compound  space group  case  experiment  functional  atomic volume [Å3/atom]
spinel ZnIn2O4  Fd-3m  +2% uniaxial strain along [110]  -  GGA-PBEsol  12.8
CoAgK$_2$F$_6$  Fm$\bar{3}$m  -  -  GGA-PBE  16.0
HgCdSTe  R3m  -3% (0001) biaxial strain  -  Stillinger-Weber (force field)  28.1
SnSiO4  Cmmm  +2.4% biaxial strain in the (001) plane  -  LDA  10.2
Li$_2$Si  R$\bar{3}$m  -  -  GGA-PBE  17.0
TaW3S8  Pmm2  -3% biaxial strain in the (010) plane  -  r2SCAN+D3(BJ)  17.3
Ge$_3$Si$_3$N$_8$  Cc  -  -  GGA-PBEsol  11.5
tetragonal perovskite TiBaO$_3$  -  -  volume 12.81 Å³/atom (298 K, diffraction)  r²SCAN  12.9